Fe3Al4 in I4/mmm, No. 139 was studied in SOGGA, where its average DOS within approximately ±0.2 eV of the Fermi level equals 0.395 states/eV per atom, its electron spin polarization in an energy window around EF equals 30.62 % and its highest spin moment of any atom equals 1.796 μB.
Within r2SCAN+D3(BJ), C9H8INO2S in P-1 (at 6 GPa) (remark: without LO-TO splitting) is found to have a highest phonon wavenumber at q = 0 (without LO–TO splitting) of 3204 1/cm.
Within PBEsol+D3(BJ), α-CF4 is found to have a volume of 12.0 A^3/atom. When it is measured, the volume is 13.32 Å³/atom (diffraction).
Within MACE-MPA-0 (machine-learned potential), Ni2CuAl6 in Immm, No. 71 is found to have a VRH shear modulus G of 50.16 GPa, a VRH Young's modulus of 129.6 GPa, a Voigt-Reuss-Hill Poisson ratio ν_VRH of 0.292, a speed of sound (longitudinal, polycrystalline) of 6.464 km/s, a S-wave velocity of the polycrystalline material of 3.504 km/s and a Debye temperature ΘD from the average sound velocity of 467.1 K.
In3Ga3Al4P6Bi4 in Cm was studied in HSE, where its calculated VBM–CBM gap equals 0.00 eV.
Au2CdSiS2Se2 in Fmm2, No. 42 was studied in MACE-MPA-0 (machine-learned potential), where its formation energy from the elements equals -0.27 eV per atom.
Within GGA-PBEsol, Co6Cu3AlIn2 in C2/m, No. 12 is found to have an average DOS within approximately ±0.4 eV of the Fermi level of 1.131 states/eV per atom, an electron spin polarization in an energy window around EF of -68.52 %, a VRH shear modulus G of 63.00 GPa, a VRH Young's modulus of 167.5 GPa, a highest spin moment of any atom of 1.323 μB and a Voigt-Reuss-Hill Poisson ratio ν_VRH of 0.330.
HfTaSe4 in P-3m1, No. 164 was studied in r2SCAN+rVV10, where its c33 equals 41.93 GPa, its c44 equals 13.70 GPa and its Voigt-Reuss-Hill Poisson ratio ν_VRH equals 0.216.
MgZrO3 in Amm2, No. 38 was studied in GGA-PBEsol, where its median optical transition energy equals 7.733 eV.
MnFePd2 in I4/mmm was studied in SevenNet-l3i5 (machine-learned potential) (remark: not the ground state), where its VRH shear modulus G equals 51.07 GPa, its VRH Young's modulus equals 138.8 GPa, its c11 equals 192.6 GPa, its c12 equals 115.8 GPa, its c13 equals 174.8 GPa and its c33 equals 284.7 GPa.
Within r2SCAN+SOC, YTiPt6 in P4/mmm is found to have a volume of 16.1 A^3/atom.
Within r²SCAN, GdAgOSe in P4/nmm (+4.5% biaxial strain in the (001) plane) is found to have a net spin moment of 1.75 Bohr magnetons per atom.
Within r²SCAN, Al8N2P4SbAs in Fmm2, No. 42 (+1.5% uniaxial deformation along [001]) is found to have a volume of 18.6 A^3/atom.
Within r²SCAN, a 2D form of ZrSiTe (+3% uniaxial strain along the shortest lattice vector) is found to have a lowest zone-centre optic mode frequency (negative when imaginary) of 63.09 1/cm.
Within BLYP, WC in P6_3/mmc, No. 194 (remark: doubtful) is found to have an average Fermi velocity of 3.350 10⁵ m/s.
C6H6S6 in P21/c (+2.4% uniaxial strain along [010]) was studied in r2SCAN+D3(BJ), where its volume equals 13.4 A^3/atom. In experiments on unstrained C6H6S6 (P21/c), the volume is 14.51 Å³/atom (293 K, diffraction).